At the DFT (r2SCAN) level, Al2Cu4Ni (R3m) shows a volume of 12.2 Å³/atom. According to DFT (PBEsol), Ag3GeS4 (Pmn21) has a volume of 21.5 Å³/atom. In experiments on RbAuSe (Cmcm), the volume is 31.76 Å³/atom (diffraction). At the PET-MAD-S 1.6 (machine-learned potential) level, RbAuSe (Cmcm) shows a volume of 33.2 Å³/atom. According to SevenNet-0 (machine-learned potential), Ga5As4Sb (I-4m2) has a volume of 24.9 Å³/atom. At the DFT (PBEsol) level, Mo4CP (I422) shows a volume of 12.7 Å³/atom. At the r2SCAN+D3(BJ) level, TiTe3 (P-1) shows a volume of 27.0 Å³/atom. According to optPBE-vdW, AlIr4 (I4/m) has a volume of 14.6 Å³/atom. At the vdW-DF-cx level, Li2RbBr2Cl (Imm2) shows a volume of 26.4 Å³/atom. At the DFT (PBEsol) level, PdV4Ta4 (Cm) shows a volume of 15.3 Å³/atom. At the PET-OMAD-S+D3(BJ) (machine-learned potential) level, VSrSbO6 (Cm) shows a volume of 13.5 Å³/atom. According to DFT (PBEsol), MgSbAs (Cmc21) has a volume of 24.6 Å³/atom. At the hybrid DFT (HSE06) level, InAu (P63/mmc) shows a volume of 22.5 Å³/atom.